First-principles data

With AM05, we obtain for Si₅GeN₈ [Cc, #9] a calculated smallest direct gap of 4.224 eV.
With PET-OMAD-S (machine-learned potential), we obtain for C15 LaNi₂ [Fd-3m, #227] a lowest optical phonon at the zone centre (negative if imaginary) of 97.42 cm⁻¹.
Calculations on L12 Ni₃Au with WC yield a volume of 12.1 Å³/atom.
With MACE-MPA-0+D3(BJ) (machine-learned potential), we obtain for Y₂HgZrO₆ [P2₁/c, #14] a bulk modulus of 72 GPa.
Calculations on TiMoSi₂ [Pmm2, #25] (+1.5% biaxial strain in the (001) plane) with optB88-vdW yield a density of states within about 0.2 eV of the Fermi level of 0.459 states/eV per atom and a mean Fermi velocity of 5.300 10⁵ m/s.
With PBEsol, we obtain for Mn₃Co₆In₂Sb [P-3m1, #164] (remark: doubtful: it includes the strain energy of another functional's geometry) a formation energy of 0.00 eV/atom.
With r2SCAN, we obtain for BaPbSn₂O₆ [P4/mmm, #123] a calculated smallest direct gap of 2.139 eV.
Calculations on Fe₆PtNi [P4/mmm, #123] with PBEsol yield a formation energy of 0.01 eV/atom.
Calculations on a 2D slab of ZrSeTe (-1% uniaxial strain in its plane, at right angles to a shortest lattice vector) with WC (remark: doubtful) yield a work function of 4.86 eV.
Calculations on antifluorite Li₂Se (+0.5% biaxial strain in the (110) plane) with HSE06 yield a calculated band gap of 4.25 eV.
Calculations on C15 NbCr₂ with PET-OMAD-S (machine-learned potential) yield a volume of 13.5 Å³/atom. When it is measured, the volume is 14.13 Å³/atom (diffraction).
With PBE+D3(BJ), we obtain for CdI2-type PtSe₂ (+0.75% shear strain between [1-100] and [0001]) a mean distance to the nearest neighbour of 2.525 Å, a shortest distance from Pt to its first shell of neighbours of 2.525 Å and a longest distance from Pt to its first shell of neighbours of 2.528 Å.